crystal & symmetry & system & theory & remark & result & experiment \\
\hline
RbNa4I5 & No. 12 & - & PET-OMAD-S (machine-learned potential) & - & arithmetic mean of the Voigt and Reuss shear moduli 7.23 GPa; E_VRH 18.44 GPa; Poisson's ratio from the Hill-averaged bulk and shear moduli 0.276; longitudinal wave speed cL in a polycrystal 2.491 km s⁻¹; shear sound speed (polycrystalline) 1.386 km s⁻¹; Debye temperature derived from elastic moduli 139.4 K & - \\
Sn3SbBi3 & No. 2 & Al at the Sn position (site 2 of 3), 8.33% Al & SCAN & - & DOS near EF (about ±0.4 eV) 0.507 states/eV per atom & - \\
cubic perovskite SrFeO3 & Pm-3m & - & r2SCAN & - & net magnetic moment μ 0.79 μB/atom & saturation moment per atom 0.7 μB (in a saturating field, 4 K, pulsed-field magnetization along [111]) \\
Mg3Cd3S2Te4 & No. 1 & neutral Mg vacancy defect (site 3 of 3), 36-atom cell & HSE06 & doubtful: the run may have ended in a false, metastable or unconverged electronic or spin state & calculated largest energy gap near the Fermi level 1.578 eV; calculated gap between the highest occupied and lowest unoccupied levels 0.265 eV & - \\
Cd8SeTe7 & No. 156 & Cl at the Se position, 1 in 4 & r2SCAN & doubtful: the moment doesn't fit the electron count, so bands are partly filled on this k-mesh & M_tot per cell 0.775 μ_B; largest on-site spin moment 0.052 μ_B & - \\
Zr2Ti3Ir & No. 166 & W at the Ti position, 1 in 12 & PBEsol & - & DOS near EF (about ±0.4 eV) 1.087 states/eV per atom & - \\
Ti4Ru5Si & No. 123 & neutral Si-on-Ru antisite defect (site 3 of 3), 40-atom cell & rVV10 & - & DOS near EF (about ±0.4 eV) 0.399 states/eV per atom & - \\
WPt3 & No. 194 & - & PET-MAD-S 1.6 (machine-learned potential) & - & average volume per atom 15.4 Å^3/atom & - \\
In3P2Sb & No. 156 & neutral P-on-Sb antisite defect (site 1 of 2), 48-atom cell, from the pure elements & optPBE-vdW & doubtful: it includes the strain energy of another functional's geometry & energy of formation -0.70 eV & - \\
LaY4GaSe4 & No. 8 & - & PET-OMAD-S (machine-learned potential) & - & bulk modulus 71 GPa & - \\
antiperovskite Ca3GeN & - & - & PBEsol & - & DOS near EF (about ±0.4 eV) 0.669 states/eV per atom & - \\
YB2C(010) & No. 55 & 10.2 Å film & HSE06 & - & DOS near EF (about ±0.2 eV) 0.181 states/eV per atom & - \\
Sr2PdAg & P21/m & neutral Ag vacancy, 32-atom cell & r2SCAN & - & DOS near EF (about ±0.4 eV) 0.463 states/eV per atom & - \\
Sc4CdZnO8 & No. 216 & neutral O vacancy defect (next to 1 Cd and 3 Sc), 28-atom cell, from the pure elements & LDA & doubtful: it includes the strain energy of another functional's geometry & energy of formation 5.21 eV & - \\
vacancy-ordered double perovskite Cs2HfBr6 & Fm-3m & (111) surface, 6.2 Å film & PBEsol & - & calculated band gap 3.41 eV & - \\
BaSrGa2Al2 & No. 99 & Li at the Ga position (site 1 of 2), 1 in 8 & LDA & doubtful: it includes the strain energy of another functional's geometry & energy of substitution 1.45 eV & - \\